r²SCAN run on tetragonal Cs2MgSnO4 [No. 82] finished: density = 4.90 g/cm³, energy above competing phases = 56 meV/atom
r²SCAN run on trigonal Cd3MnS4 [No. 156] finished: density = 4.42 g/cm³, energy above competing phases = 12 meV/atom, cohesive energy = 3.16 eV/atom
HSE run on rhombohedral silver tantalate [No. 167] finished: calculated band gap = 3.51 eV
GGA-PBE run on K6Sb7As7 [P3] finished: energy of formation = -0.30 eV/atom
GGA-PBE run on tetragonal La3Cu2AuBi4 [No. 122] finished: density = 9.75 g/cm³, energy above competing phases = 3 meV/atom, cohesive energy = 4.01 eV/atom, states at Fermi level = 0.02 per eV per atom
r²SCAN run on rhombohedral Tb3Ni2Sb2As [No. 160] (remark: 4f moments left out) finished: net moment = 0.00 μB/atom
r²SCAN run on trigonal Li5(CN2)N [No. 156], spin-restricted finished: energy of formation = -0.59 eV/atom
r2SCAN+U run on orthorhombic TlMnO3 [No. 62] finished: largest atomic moment = 3.51 μB, magnetisation = 0.81 T, size of the spin polarisation at Fermi level = 83 %, lead of parallel spins over the best other order = 25.3 meV per magnetic atom
r2SCAN+rVV10 run on monoclinic Hg3Au2S4 [No. 15] finished: volume = 24.4 Å³/atom
r2SCAN+U run on triclinic Ba3La2Fe3O12 [No. 1] finished: volume = 14.7 Å³/atom
r2SCAN+U run on CrNbO4 [Imma] finished: largest atomic moment = 2.43 μB, magnetisation = 0.00 T, lead of parallel spins over the best other order = -7 meV per magnetic atom
r²SCAN run on monoclinic Li2SnS3 [No. 12] finished: calculated least direct gap = 1.99 eV; vs lab value: Li2SnS3 (C2/c): band gap = 2.38 eV